First-principles data

crystal, space group, system, method, magnetization M [μ_B/atom], measured
Li3Ni2SbO6, C2/m, on the lattice of Li3Zn2SbO6, AM05, 0.3, -
FeCoPtNi, Pmmm, -, DFT (r2SCAN), 1.6, "Fe0.25Co0.25Ni0.25Pt0.25 (alloy, Fm-3m): saturation moment per atom = 1.456 μB (50 K, isothermal magnetization curve)"
CrTaO4, I41md, +1% biaxial strain in the (001) plane, DFT (PBEsol), 0.5, -
full-Heusler Co₂SnTi, -, -, DFT (PBEsol), 0.5, "saturation moment per atom = 0.4925 μB (L2_1 Heusler, 5 K, SQUID magnetometry)"